DFT results

InGeTe (R-3m) was studied in rev-vdW-DF2, where its computed energy gap between occupied and unoccupied states equals 0.000 eV. the La1 Pd1 Sn2 (001) surface (Cmcm) (9.3 Å thick layer) was studied in PBEsol, where its electron work function equals 4.04 eV. Within MACE-MPA-0 (machine-learned potential), Au2 Ge2 Rh2 S3 Se5 (Cm) is found to have a volume of 21.0 Å3/atom. Experiment gives undoped AgAlSe2 (I-42d) a band gap of 2.55 eV. V substituting for Ag in chalcopyrite AgAlSe2 (I-42d) (10% V) was studied in r²SCAN, where its computed largest Eg near the Fermi energy equals 1.056 eV and its computed energy gap between occupied and unoccupied states equals 0.000 eV. Cd1 Hg4 S2 Se3 (P1) was studied in Stillinger-Weber (force field), where its volume equals 26.8 Å3/atom. Within LDA, the Cu1 Fe1 Pd3 (100) surface (Cmcm) (3.9 Å thick layer) is found to have an average DOS within approximately ±0.2 eV of the Fermi level of 0.887 states/eV per atom and a maximum site-projected spin moment of 3.370 μB. Within rev-vdW-DF2, RbVOI4 (C2/m) is found to have a total magnetic moment per atom of 0.08 μ_B/atom. Within PBEsol, the Al2 As4 In3 Sb1 (010) surface (Imm2) (8.5 Å thick layer) is found to have an E_vac − E_CBM of 4.08 eV. Within LDA, the Co2 Hf1 Sc1 (110) surface (P4/mmm) (4.4 Å thick layer) is found to have a total magnetic moment per atom of 0.00 μ_B/atom. Within mBEEF, the Al4 Ru5 W1 (101) surface (P4/mmm) (11.7 Å thick layer) is found to have an average DOS within approximately ±0.2 eV of the Fermi level of 0.642 states/eV per atom. Within BEEF-vdW, the Pd4 Zn5 Zr1 (110) surface (P4/mmm) (4.3 Å thick layer) (remark: doubtful: it includes the strain energy of another functional's geometry) is found to have a surface formation energy of 1.16 J m-2. Within B1WC, Sn2Pt2S5Se3 (Pm) is found to have a computed largest Eg near the Fermi energy of 1.435 eV and a computed energy gap between occupied and unoccupied states of 1.435 eV. YScAu2Ge2 (P3m1) was studied in r²SCAN, where its unit-cell edge length a equals 4.374 Å and its unit-cell parameter c equals 7.158 Å. A (11-20) film of Hf2 N1 Zn1 (slab thickness of about 10 Å, indexed in the ordered cell, Zn atoms nearest the surface replaced with Mn) was studied in r²SCAN, where its total magnetic moment per atom equals 0.32 μ_B/atom. A substitutional Cs impurity at the K site (next to 7 K and 4 P) in Au1 K5 P2 (P63/mmc) (substitution level 1/30) was studied in LDA (remark: doubtful: it includes the strain energy of another functional's geometry), where its energy of substitution equals 0.02 eV. A sheet of In1 Sb1 Sn2 Te5 (Cmc21) (2L) was studied in HSE12s, where its computed direct band gap equals 1.139 eV. Within HSE06, the (100) surface of PdCu3 (I4/mmm) (9.2 Å film) (remark: doubtful: it includes the strain energy of another functional's geometry) is found to have a surface formation energy of 1.41 J m-2. Within mBEEF, SnGe2 (I41/amd) (remark: doubtful: it includes the strain energy of another functional's geometry) is found to have a formation energy of 0.07 eV atom⁻¹. the Ag1 Cu1 O2 (001) surface (P21/c) (12.0 Å thick layer) was studied in PBEsol, where its electron work function equals 5.50 eV. A substitutional Pd impurity at the Rh site in Rh2 Si2 Yb1 (I4/mmm) (substitution level 1/10) was studied in MACE-MPA-0 (machine-learned potential), where its energy of substitution equals 0.68 eV. Al3 In1 O6 (C2/m) was studied in r²SCAN+D3(BJ) (remark: doubtful: it includes the strain energy of another functional's geometry), where its mixing enthalpy with respect to P63/mmc Al2O3 and P63/mmc In2O3 equals 83.66 meV atom⁻¹. Measurements on Cu0.6Au0.4 (alloy) find a mean surface energy of 0.93 J/m² (1123 K). Within HSE06, the (001) surface of Au2Cu3 (Immm) (14.6 Å film) (remark: doubtful: it includes the strain energy of another functional's geometry) is found to have a surface formation energy of 0.92 J m-2. the Cs1 Mg1 Te2 Tl1 (010) surface (C2/m) (7.0 Å thick layer) was studied in AM05, where its E_vac − E_CBM equals 1.91 eV. Ti substituting for Sc in ScPtAu (I4mm) (20% Ti) was studied in r²SCAN, where its average DOS within approximately ±0.4 eV of the Fermi level equals 0.433 states/eV per atom. Within PBEsol, the K1 Na2 P1 (010) surface (Pmmn) (12.8 Å thick layer) is found to have a surface formation energy of 0.32 J m-2. the Al1 Au1 (100) surface (P4/nmm) (10.6 Å thick layer) was studied in r²SCAN+SOC, where its surface formation energy equals 1.12 J m-2. A neutral vacancy on the Sn sublattice in Mo1 Sn1 Ti1 (I4/mmm) (30-atom supercell) was studied in r²SCAN, where its mean radial shift ⟨Δr⟩ of the defect's first neighbours (negative if inward) equals -0.029 Å and its largest displacement of a host atom equals 0.263 Å. Within HSE06, the (010) surface of SnSi3 (Imm2) (13.2 Å film, hydrogen-capped) is found to have an E_vac − E_CBM of 3.75 eV. Within MEAM (force field), TiNi2Al5 (I4/mmm) (remark: doubtful: it relaxed to a cell whose proportions differ from the given one's by over 8%) is found to have an elastic constant C44 of 80.75 GPa, a Poisson's ratio νH in the Hill approximation of 0.295, a polycrystalline longitudinal sound velocity of 7.145 km/s, a polycrystalline transverse sound velocity of 3.853 km/s and a θD from the mean sound velocity of 528.9 K. Al1 In1 P1 Sb1 (P21/m) was studied in HSE12+SOC, where its computed E_gap equals 0.00 eV. the zircon-type YbVO4 (110) surface (4.9 Å thick layer) was studied in r²SCAN (remark: doubtful; 4f levels left out), where its E_vac − E_CBM equals 4.52 eV. Within HSE06, the Ni1 Ti2 W1 (110) surface (P4/mmm) (6.6 Å thick layer) is found to have a computed E_gap of 0.00 eV.